With GGA-PBEsol, we obtain for tetragonal BiGaIr2Nb2 [I-42d] (lattice parameters set to Nb2Co2GaBi values) (remark: doubtful) an electron effective mass of 0.19 mₑ.
With LDA, we obtain for tetragonal Al5Ni4Ta [P4/mmm] (+1.5% (001) biaxial strain) a DOS near E_F (about ±0.2 eV) of 0.405 states/eV per atom.
Experiment gives GeS2 (amorphous) a shear modulus of 8.9 GPa and a Young's modulus of 20 GPa. Calculations on GeS2-II with WC yield a G_VRH of 15.71 GPa, a Hill Young's modulus E_H of 38.18 GPa, a C11 of 41.75 GPa, a C12 of -0.74 GPa and a C13 of 25.45 GPa.
With r2SCAN+rVV10, we obtain for rhombohedral Cr5Fe3Mn3Si5 [R3m] (+1.5% (0001) biaxial strain) (remark: doubtful) a spin polarization around the Fermi energy of 22.40 % and a maximum atom-resolved spin moment of 3.056 Bohr magnetons.
With r²SCAN, we obtain for Ba2ZrSnO6 [P4/mmm] a V/N of 14.5 Å³ per atom.
With r²SCAN, we obtain for tetragonal ordered Sr0.5Ca0.5MoO4 [I-4] (remark: doubtful) an orientationally averaged effective hole mass (harmonic average) of 2.340 mₑ.
With PET-OMat-S (machine-learned potential), we obtain for orthorhombic HfNZr2 [Immm] (-1.5% (001) biaxial strain) a V/N of 17.7 Å³ per atom.
Calculations on monoclinic Cl2HgSSb2Se [Cm] (+2% equibiaxial strain in (100), other strain components zero) with evGW0@r2SCAN yield a calculated direct band gap of 2.542 eV.
Calculations on trigonal AlAs3Ga5N3 [P3m1] with PBEsol+D3 yield a DOS near E_F (about ±0.4 eV) of 0.114 states/eV per atom.
Calculations on NiAg6 [I4/mmm] with HSE06 yield a DOS near E_F (about ±0.2 eV) of 0.269 states/eV per atom.
Calculations on hexagonal Ba5Zn6 [P-6m2] with r²SCAN yield a DOS near E_F (about ±0.4 eV) of 0.809 states/eV per atom, a G_VRH of 10.40 GPa, a Hill Young's modulus E_H of 27.15 GPa, a C11 of 35.69 GPa, a C12 of 18.44 GPa and a C13 of 15.85 GPa.
In experiments on Ge2Hf (Cmcm), the volume is 18.03 Å³/atom (diffraction). With r²SCAN, we obtain for ZrSi2-type Ge2Hf a V/N of 17.7 Å³ per atom.